compound, symmetry, system, functional, remark, result, measured
potassium cyanate, "R-3m, #166", -, r2SCAN meta-GGA, -, volume 19.8 Å³ per atom, -
ScRh4PtP, P4/mmm, -, r2SCAN meta-GGA, -, net magnetic moment 0.00 μB per atom, -
AsCa4Cl5, "R-3m, #166", -, r²SCAN with independent particles and HSE06's gap, -, electronic permittivity by independent particles 3.64; Abbe number 11.7; spread of the onset of absorption between polarisations 0.01 eV; limiting solar efficiency of a film 500 nm thick 3.3 %; absorption coefficient at 589 nm 0.00 per μm, -
antimony trichloride, "P63/m, #176", -, DD-r²SCANH with spin-orbit coupling, -, excess of the least direct gap over the band gap by DD-r2SCANH 0.37 eV, -
BaMgSe2, Cmc21, -, r²SCAN+rVV10, -, density 4.52 g/cm³; cohesive energy 4.28 eV/atom, -
MgRuSb, "P4/nmm, #129", -, "a learned potential, quasi-harmonic to first order, on a structure that the potential relaxed and DFT didn't", -, mean linear thermal expansion at 300 K by a learned potential 9.6 10⁻⁶/K; mean linear thermal expansion from 300 to 1000 K by a learned potential 10.2 10⁻⁶/K; mean Grüneisen parameter at 300 K by a learned potential 1.40; thermal pressure coefficient at 300 K by a learned potential 2.80 MPa/K; thermal expansion along a at 300 K by a learned potential 7.1 10⁻⁶/K; thermal expansion along b at 300 K by a learned potential 7.1 10⁻⁶/K, -
CrFLi2O2, "P-3m1, #164", -, r²SCAN+U, -, largest atomic moment 2.41 μB; magnetisation 0.00 T; lead of parallel spins over the best other order -49 meV per magnetic atom, -
In2Se5, "I4/m, #87", temperature: 300, "Boltzmann equation in PET-MAD, on a structure that the potential relaxed and DFT didn't", -, "mean lattice thermal conductivity at 300 K by the Boltzmann equation in a learned potential 1.94 W/(m K); lattice thermal conductivity in its best direction at 300 K by the Boltzmann equation in a learned potential 2.53 W/(m K); lattice thermal conductivity in its worst direction at 300 K by the Boltzmann equation in a learned potential 1.64 W/(m K); ratio of the best direction's lattice thermal conductivity to the worst's at 300 K by the Boltzmann equation in a learned potential 1.54; mean lattice thermal conductivity with one isotope of each element at 300 K by the Boltzmann equation in a learned potential 1.95 W/(m K); mean width of the phonons, as a share of their frequency, at 300 K by the Boltzmann equation in a learned potential 3.6 %", -
O6PdV2, "P-1, #2", -, r2SCAN meta-GGA, without LO-TO splitting, highest zone-center phonon frequency 899 cm⁻¹, -
CuSbSr, "P63/mmc, #194", "temperature: 600, bands: hse06, doping: 20", r²SCAN's bands fitted to HSE06's (with spin-orbit coupling), -, "band gap of the bands used, in HSE06 with spin-orbit coupling, negative for an overlap 0.23 eV", -
Y3Sc2Ge3, Cm, -, r2SCAN meta-GGA, -, net magnetic moment 0.05 μB per atom, -
B4ReY, "Cmmm, #65", -, r2SCAN meta-GGA, -, volume 10.3 Å³ per atom, -
IrSiY, "F-43m, #216", -, r2SCAN meta-GGA, -, formation energy -0.60 eV per atom, -
BaO4Tl2, "Pnma, #62", -, r2SCAN meta-GGA, -, density 9.35 g/cm³; energy above competing phases -27 meV/atom; cohesive energy 3.95 eV/atom, -
lanthanum disilicide, "P6/mmm, #191", -, anisotropic Eliashberg theory in r²SCAN, -, superconducting temperature by anisotropic Eliashberg theory in r2SCAN 12.9 K, LaSi2 (I41/amd): superconducting temperature = 2.3 K (from the heat capacity)
PbPtSe, "R3, #146", -, r2SCAN meta-GGA, -, formation energy -0.45 eV per atom, -
antifluorite potassium oxide, -, gap: G0W0, "the Bethe-Salpeter equation (on r²SCAN's bands, from G0W0's gap)", -, computed photon energy of the first bright exciton (counted from G0W0's gap) 3.39 eV, -
GeHgLi2Te4, "I-4, #82", -, r²SCAN+rVV10, -, computed band gap 1.24 eV, -
beta-BiI, C2/m, -, r²SCAN+rVV10, -, mean electron effective mass 0.22 electron masses, "electron mass = 0.15 m_e (2.6e+18 carriers per cm³, in the basal plane, Shubnikov-de Haas cyclotron mass)"
Al2TeO6, P42/mnm, -, r2SCAN meta-GGA, without LO-TO splitting, highest zone-center phonon frequency 829 cm⁻¹, -
KNaS4Sb2, "P1, #1", -, HSE06 hybrid DFT, -, computed least direct gap 2.06 eV, -
vacancy-ordered double perovskite cesium tellurium chloride, -, -, time-dependent LDA, -, main peak of electron energy loss by TDDFT 21.2 eV, -
LuPd2Sc, "Fm-3m, #225", "wavelength: 633, thickness: 10", "PBEsol, from the optical spectrum", -, plasma energy of the free electrons 6.43 eV, -
Rh2S3, R-3c, -, "a learned potential, which relaxed it where DFT didn't", -, "volume, as a learned potential alone relaxes it 15.93 Å³ per atom; formation energy, as a learned potential alone relaxes it -0.579 eV per atom; energy above rivals, as a learned potential alone relaxes it 15 meV per atom", -